Formula	Symmetry	System	Method	Remark	Result	experiment
fcc Fe	Fm3̄m, #225	-	PET-OMat-S (machine-learned potential)	not the ground state	shear modulus (Hill average) 99.36 GPa; Young's modulus (Hill average) 227.0 GPa; elastic constant C11 165.3 GPa; elastic constant C12 76.02 GPa; elastic constant C44 168.4 GPa	Young's modulus 120 GPa (austenite (fcc), 1185 K, dynamic technique), C11 154 GPa (fcc, 1428 K), C12 122 GPa (γ (fcc), single crystal, 1428 K, adiabatic, approximate), C44 77 GPa (fcc, 1428 K); Fe (α bcc, Im-3m): shear modulus 82 GPa
KMgBi	P4/nmm	-	PBEsol+SOC	-	shear modulus (Hill average) 12.69 GPa; Young's modulus (Hill average) 31.52 GPa; elastic constant C11 46.67 GPa; elastic constant C12 7.69 GPa; elastic constant C13 11.72 GPa; elastic constant C33 29.90 GPa	-
TiAl₂SrO₆	P3̄m1, #164	-	MACE-MPA-0 (machine-learned potential)	-	shear modulus (Hill average) 53.49 GPa; Young's modulus (Hill average) 143.0 GPa; elastic constant C11 168.7 GPa; elastic constant C12 108.1 GPa; elastic constant C13 131.7 GPa; elastic constant C33 305.9 GPa	-
Al₃Ga₄N₇	R3m, #160	-	PET-MAD-S 1.6 (machine-learned potential)	-	shear modulus (Hill average) 119.3 GPa; Young's modulus (Hill average) 297.1 GPa; Poisson's ratio (Hill average) 0.245; Vickers hardness (empirical estimate) 18.02 GPa; longitudinal speed of sound in a polycrystal 8.448 km/s; transverse speed of sound in a polycrystal 4.911 km/s	-
NbN	I41md	-	PBEsol	-	shear modulus (Hill average) 248.9 GPa; Young's modulus (Hill average) 599.7 GPa; elastic constant C11 731.3 GPa; elastic constant C12 158.6 GPa; elastic constant C13 154.7 GPa	NbN (hexagonal epsilon, P63/mmc): shear modulus 201 GPa (ceramic, 300 K, ultrasonic measurements); NbN (hexagonal): Young's modulus 480 GPa
InBNAs	P6̄m2, #187	-	PBE+D3(BJ)	-	shear modulus (Hill average) 24.75 GPa; Young's modulus (Hill average) 65.73 GPa; elastic constant C11 299.5 GPa; elastic constant C12 152.9 GPa; elastic constant C13 5.46 GPa	-
W3Tc	Pm-3n	-	MACE-MPA-0 (machine-learned potential)	-	shear modulus (Hill average) 111.0 GPa; Young's modulus (Hill average) 301.5 GPa; elastic constant C11 583.6 GPa; elastic constant C12 239.4 GPa; elastic constant C44 82.15 GPa; Poisson's ratio (Hill average) 0.358	-
Mg2GeSiN4	P21	-	PET-OMat-S (machine-learned potential)	-	shear modulus (Hill average) 95.68 GPa; Young's modulus (Hill average) 238.4 GPa; Poisson's ratio (Hill average) 0.246; longitudinal speed of sound in a polycrystal 8.732 km/s; transverse speed of sound in a polycrystal 5.068 km/s; elastic Debye temperature 743.0 K	-
In4P2AsN	R3m	-	SevenNet-l3i5 (machine-learned potential)	-	shear modulus (Hill average) 27.53 GPa; Young's modulus (Hill average) 71.75 GPa; elastic constant C11 95.97 GPa; elastic constant C12 42.82 GPa; elastic constant C13 37.43 GPa; elastic constant C33 120.9 GPa	-
W2PtGa5	P4/mmm	-	PET-OMat-S (machine-learned potential)	-	shear modulus (Hill average) 44.10 GPa; Young's modulus (Hill average) 120.4 GPa; elastic constant C11 204.5 GPa; elastic constant C12 168.2 GPa; elastic constant C13 92.74 GPa; elastic constant C33 229.3 GPa	-
Y₂GeSnO₇	Cm, #8	-	PBE	-	shear modulus (Hill average) 38.41 GPa; Young's modulus (Hill average) 102.2 GPa; Poisson's ratio (Hill average) 0.331; longitudinal speed of sound in a polycrystal 5.665 km/s; transverse speed of sound in a polycrystal 2.848 km/s	-
Al₂RuBiO₆	R3, #146	-	PET-OMat-S (machine-learned potential)	-	shear modulus (Hill average) 75.21 GPa; Young's modulus (Hill average) 195.8 GPa; elastic constant C11 307.5 GPa; elastic constant C12 140.0 GPa; elastic constant C13 91.80 GPa; elastic constant C33 239.8 GPa	-
Ni₂FeMn	I4̄m2, #119	-	PET-OMat-S (machine-learned potential)	-	shear modulus (Hill average) 92.60 GPa; Young's modulus (Hill average) 175.0 GPa; elastic constant C11 147.9 GPa; elastic constant C12 49.96 GPa; elastic constant C13 5.07 GPa; elastic constant C33 87.97 GPa	-
Fe3Co3Ni4	P4mm	-	MACE-MPA-0 (machine-learned potential)	-	shear modulus (Hill average) 92.76 GPa; Young's modulus (Hill average) 239.7 GPa; elastic constant C11 329.0 GPa; elastic constant C12 76.66 GPa; elastic constant C13 152.0 GPa; elastic constant C33 321.1 GPa	-
GaInAsSb	P3m1, #156	-	PBE	doubtful	shear modulus (Hill average) 24.80 GPa; Young's modulus (Hill average) 63.13 GPa; elastic constant C11 81.48 GPa; elastic constant C12 35.38 GPa; elastic constant C13 20.78 GPa; elastic constant C33 100.1 GPa	-
Co₂MgO₄	Fd3̄m, #227	initial space group I41/amd	MACE-MPA-0 (machine-learned potential)	-	shear modulus (Hill average) 62.00 GPa; Young's modulus (Hill average) 163.4 GPa; energy relative to the Pmmn structure -34.79 meV/atom; Poisson's ratio (Hill average) 0.318; longitudinal speed of sound in a polycrystal 6.893 km/s; transverse speed of sound in a polycrystal 3.560 km/s	-
Al₄GaAs₅	Imm2, #44	-	MACE-MPA-0+D3(BJ) (machine-learned potential)	-	shear modulus (Hill average) 35.44 GPa; Young's modulus (Hill average) 93.60 GPa; Poisson's ratio (Hill average) 0.321; Vickers hardness (empirical estimate) 5.351 GPa; longitudinal speed of sound in a polycrystal 5.778 km/s; transverse speed of sound in a polycrystal 2.968 km/s	-
K2Na2OI2	I4/mmm	-	SevenNet-l3i5 (machine-learned potential)	-	shear modulus (Hill average) 7.07 GPa; Young's modulus (Hill average) 18.63 GPa; elastic constant C11 27.75 GPa; elastic constant C12 5.42 GPa; elastic constant C13 12.77 GPa; elastic constant C33 42.59 GPa	-
α-Ge	-	-	PET-OMat-S (machine-learned potential)	-	shear modulus (Hill average) 41.93 GPa; Young's modulus (Hill average) 100.5 GPa; elastic constant C11 95.94 GPa; elastic constant C12 35.32 GPa; elastic constant C44 52.11 GPa; Poisson's ratio (Hill average) 0.198	shear modulus 56.46 GPa, Young's modulus 137.1 GPa (diamond, single crystal, in the (111) plane), C11 128.5 GPa (single crystal, 298 K, adiabatic), C12 48.3 GPa (single crystal, 298 K), C44 67.1 GPa (single crystal, 298 K), Poisson's ratio 0.27 (diamond, 300 K)
Sn₃Cd₂O₈	C2/m, #12	-	MACE-MPA-0 (machine-learned potential)	-	shear modulus (Hill average) 35.20 GPa; Young's modulus (Hill average) 94.97 GPa	-
sphalerite ZnTe	-	-	MACE-MPA-0 (machine-learned potential)	-	shear modulus (Hill average) 20.50 GPa; Young's modulus (Hill average) 53.57 GPa; elastic constant C11 62.66 GPa; elastic constant C12 37.95 GPa; elastic constant C44 28.78 GPa	shear modulus 23.5 GPa, Young's modulus 60 GPa (polycrystal, 298 K), C11 71.5 GPa (cubic, single crystal, 298 K), C12 40.78 GPa (cubic, single crystal, 298 K), C44 31.2 GPa (cubic)
Al₈P₃As₅	Pm, #6	-	GFN1-xTB (tight binding)	-	shear modulus (Hill average) 31.48 GPa; Young's modulus (Hill average) 81.91 GPa; Poisson's ratio (Hill average) 0.301; Vickers hardness (empirical estimate) 4.754 GPa; longitudinal speed of sound in a polycrystal 5.789 km/s; transverse speed of sound in a polycrystal 3.090 km/s	-
B20 NiSi	P2₁3, #198	-	MACE-MPA-0 (machine-learned potential)	-	shear modulus (Hill average) 65.33 GPa; Young's modulus (Hill average) 175.7 GPa; elastic constant C11 271.3 GPa; elastic constant C12 146.8 GPa; elastic constant C44 67.46 GPa; Poisson's ratio (Hill average) 0.344	NiSi (Pnma): Young's modulus 132 GPa (average in polycrystalline thin film)
galena (PbS)	Fm-3m	started as R3m	LDA	-	shear modulus (Hill average) 34.50 GPa; Young's modulus (Hill average) 87.87 GPa; elastic constant C11 162.4 GPa; elastic constant C12 15.77 GPa; elastic constant C44 19.70 GPa; energy relative to the rocksalt structure 0.00 meV/atom	shear modulus 31.9 GPa (galena, 298 K, Voigt-Reuss-Hill average), Young's modulus 70.2 GPa (300 K, from measured sound speeds, ultrasonic pulse-echo), C11 126 GPa (cubic, single crystal, 298 K), C12 29.8 GPa (cubic), C44 25 GPa (single crystal)